Calculated properties

Within DFT-PBEsol, Na4RaP2 in R-3m (-1% uniaxial strain along [1-100]) is found to have a V/N of 25.6 A^3/atom. Within PET-MAD-S 1.6 (machine-learned potential), AgZn2InO4 in #121 (uniaxial [110] strain of -2%) is found to have a V/N of 13.6 A^3/atom. MnNi5 in #65 was studied in DFT-r2SCAN, where its V/N equals 11.0 A^3/atom. Within r2SCAN+rVV10, MgGa2SnN4 in #121 is found to have a V/N of 12.5 A^3/atom. Within optPBE-vdW, tricarbon disulfide (C3S2) in #64 (at a pressure of 1 GPa) is found to have a V/N of 19.9 A^3/atom. Within PET-MAD-S 1.6 (machine-learned potential), AlGaN2 in #160 is found to have a V/N of 10.9 A^3/atom. Within PET-OMat-S (machine-learned potential), La2NiZn in Amm2 (at 1.5 GPa) is found to have a V/N of 24.6 A^3/atom. BeCd4S5 in #82 (at a pressure of 2 GPa) was studied in optB88-vdW, where its V/N equals 22.3 A^3/atom. Within DFT-PBEsol, AuSn in #139 is found to have a V/N of 22.5 A^3/atom. Experiment gives AuSn (P63/mmc) a volume of 22.35 Å³/atom (diffraction). Within vdW-DF2, Sc3Hf2ZrRu6 in #71 is found to have a V/N of 17.9 A^3/atom. Within DFT-PBEsol, Sc3NiZn2 in #123 is found to have a V/N of 17.0 A^3/atom. chalcopyrite CuGaSe2 in I-42d (at 2 GPa) was studied in DFT-r2SCAN, where its V/N equals 21.3 A^3/atom. Experimentally, CuGaSe2 (I-42d) at ambient pressure has a volume of 21.76 Å³/atom (293 K, diffraction). Cs2Ag2TiSe4 in #21 was studied in r2SCAN+rVV10, where its V/N equals 30.1 A^3/atom. Within DFT (LDA), half-Heusler CoNbSb is found to have a V/N of 16.7 A^3/atom. SrAgTeCl in #129 was studied in DFT-r2SCAN, where its V/N equals 27.0 A^3/atom. Within DFT-HSE06, Hf2InB2 in #65 is found to have a V/N of 14.9 A^3/atom. Within DFT (LDA), HfSiO4 in F-43m is found to have a V/N of 22.8 A^3/atom. When HfSiO4 (I41/amd) is measured, the volume is 10.73 Å³/atom (diffraction). Within DFT-PBEsol, Ca2CdO3 in #71 is found to have a V/N of 13.3 A^3/atom. Within DFT-PBEsol, Ag2GaSn in #123 is found to have a V/N of 18.8 A^3/atom. CsHf2N3 in #164 was studied in mBEEF, where its V/N equals 15.1 A^3/atom. Within DFT-PBEsol, AlSiP in P3m1 is found to have a V/N of 20.4 A^3/atom. Within DFT-PBEsol, WNi3In2 in P4/mmm is found to have a V/N of 14.2 A^3/atom. Y2PdSn in #38 was studied in DFT-HSE06, where its V/N equals 25.2 A^3/atom. Sc2FeCuCo4C2 in #139 (at a pressure of 8 GPa) was studied in DFT-r2SCAN, where its V/N equals 10.7 A^3/atom. Within DFT-PBEsol, CaSr3Zn2 in #99 is found to have a V/N of 33.6 A^3/atom. Within DFT-HSE06, CaAg2GeS4 in #23 (uniaxial [100] strain of +1.5%) is found to have a V/N of 22.3 A^3/atom. Ag4Sc in #87 was studied in PET-MAD-S 1.6 (machine-learned potential), where its V/N equals 17.9 A^3/atom. When it is measured, the volume is 17.58 Å³/atom (diffraction). TiBiTe2 in #187 was studied in rSCAN, where its V/N equals 29.8 A^3/atom. Within PET-MAD-S 1.6 (machine-learned potential), GeSi9C2 in #25 is found to have a V/N of 16.5 A^3/atom. Within r2SCAN+D3(BJ), TiReS2Te2 in #156 is found to have a V/N of 22.3 A^3/atom. Within PET-MAD-S 1.6 (machine-learned potential), elemental ruthenium (Ru) (uniaxial [1-100] strain of -2%) is found to have a V/N of 13.4 A^3/atom. As measured, unstrained Ru (P63/mmc) has a volume of 13.55 Å³/atom (diffraction). Within DFT-HSE06, IrNi2Ag in #166 is found to have a V/N of 13.2 A^3/atom.